DFT results

TiCrAlC (P3m1, no. 156), ε_[0001] = +1.5%, uniaxial / GGA-PBEsol / atomic volume: 12.2 Å³ per atom
Co2NiSi6 (I4/mmm), -1% uniaxial strain along [100] / LDA / atomic volume: 12.2 Å³ per atom
Cd₂HgF₆ (P3̄m1, no. 164), -1.5% (0001) biaxial strain / r²SCAN / atomic volume: 13.4 Å³ per atom
Na6GeS (P-6m2), at 2 GPa / GGA-PBE / atomic volume: 23.8 Å³ per atom
HfZr3O8 (P-4m2), -0.8% biaxial strain in the (110) plane / SevenNet-0 (machine-learned potential) / atomic volume: 11.5 Å³ per atom
fluorite CdF2 (Fm-3m), +2.4% biaxial strain in the (111) plane / GGA-PBE / atomic volume: 14.0 Å³ per atom [measured: unstrained CdF2 (Fm-3m): volume 13.03 Å³/atom (diffraction)]
In₂GaSe₂S₂ (P3m1, no. 156), at 2 gigapascals / r2SCAN+D3(BJ) / atomic volume: 24.4 Å³ per atom
Mn5Si3-type Zr5Si3 (P63/mcm) / LDA / atomic volume: 18.5 Å³ per atom [measured: volume 18.71 Å³/atom (diffraction)]
CdHgV2O7 (C2) / LDA / atomic volume: 13.6 Å³ per atom
strontium titanium trioxide (P4mm, no. 99) / rigid-ion Morse (force field) (remark: doubtful) / atomic volume: 12.1 Å³ per atom [measured: SrTiO3 (Pm-3m): volume 11.91 Å³/atom (diffraction)]
PbMgSe₂ (P3m1, no. 156) / PET-MAD-S 1.6+D3(BJ) (machine-learned potential) / atomic volume: 31.8 Å³ per atom
Sr₂Fe₂OS₂F₂ (I4/mmm, no. 139), ε_[100] = +1%, uniaxial / PET-OMat-S (machine-learned potential) / atomic volume: 17.1 Å³ per atom [measured: unstrained Sr2Fe2OS2F2 (I4/mmm): volume 16.32 Å³/atom (293 K, diffraction)]
TaVN2 (P-6), +1.5% uniaxial strain along [1-100] / GGA-PBEsol / atomic volume: 10.2 Å³ per atom
Hg₃ZnCdSeTe₄ (Cm, no. 8), +2.4% (010) biaxial strain / Stillinger-Weber (force field) / atomic volume: 32.2 Å³ per atom
InScAl₂N₄ (Cm, no. 8) / vdW-DF2 / atomic volume: 13.7 Å³ per atom
Li₂TaVO₆ (R3̄, no. 148) / GGA-PBE / atomic volume: 10.1 Å³ per atom
CuZr (Pm3̄m, no. 221), ε_[110] = +1%, uniaxial / SevenNet-0 (machine-learned potential) / atomic volume: 17.6 Å³ per atom
NbAsP (Cm), at 4 GPa / GGA-PBEsol / atomic volume: 16.2 Å³ per atom
ZrPtS4 (P2/m), -2% biaxial strain in the (100) plane / PET-MAD-S 1.6+D3(BJ) (machine-learned potential) / atomic volume: 20.3 Å³ per atom
Ge4N4SO (Cm) / GGA-PBE / atomic volume: 15.0 Å³ per atom
Cu (Fm-3m), +1.6% uniaxial strain along [111] / GGA-PBEsol / atomic volume: 11.4 Å³ per atom [measured: unstrained Cu (Fm-3m): volume 11.83 Å³/atom (diffraction)]
PbGeSiO6 (P2) / GGA-PBE / atomic volume: 18.2 Å³ per atom
ZrSi₂C₃ (P3m1, no. 156) / GGA-PBE / atomic volume: 12.4 Å³ per atom
GaAlNAs (P3m1, no. 156) / PET-OMat-S (machine-learned potential) / atomic volume: 16.5 Å³ per atom